First-principles data

DFT-r2SCAN run on PdNiGe2 [P2_1/m, no. 11] finished: compression modulus = 144 GPa
DFT-r2SCAN run on Zn16PdDy2 [R3m, no. 160] (remark: 4f moments left out) finished: magnetic moment per atom = 0.00 μ_B/atom
DFT-r2SCAN run on Sr2NbO4 [I4/mmm], (110) surface finished: surface energy σ = 0.98 J m-2
r²SCAN+rVV10 run on W2Ta5 [R-3m, no. 166] finished: rigidity modulus = 82 GPa, E-modulus = 220 GPa
r²SCAN+rVV10 run on Cs3Te22 [I4/m, no. 87] finished: magnetic moment per atom = 0.00 μ_B/atom
r²SCAN+rVV10 run on monoclinic Mo2ZrO8 [C2/c, no. 15] finished: volume per atom = 12.9 Å³ per atom [measured: volume = 13.00 Å³/atom (diffraction)]
DFT-r2SCAN run on CuRbO2 [Cmcm, no. 63] finished: magnetic moment per atom = 0.00 μ_B/atom
band alignment (HSE06, as a correction to r²SCAN+rVV10) run on Cu2HgSiS4 [Pmn21], (010) surface finished: lower of the HSE06 electron and hole injection barriers from InP = -0.03 eV, hybrid-functional (HSE06) hole barrier ΔEv from InP for the most stable surface = 0.29 eV, HSE06 conduction band offset relative to InP for the most stable surface = -0.03 eV
DFT-r2SCAN run on Pd8Co(301) surface [I4/mmm, no. 139] (remark: on (301), with the saddle 0.63 eV below the gas) finished: r2SCAN E_act for surface dissociation of H2S (gas-phase initial state) = 0.00 eV
DFT-r2SCAN run on Os3Ge7 [Im-3m, no. 229] finished: average energy of a set of vacancies = 1.51 eV
DFT-r2SCAN run on La2CuAl7 [P4mm] finished: theoretical VBM–CBM gap = 0.00 eV
r²SCAN+U, scaled to measurement run on Be3ZnSe4 [P-43m, no. 215] finished: r2SCAN+U-derived photon energy of Mn(II) emission = 2.11 eV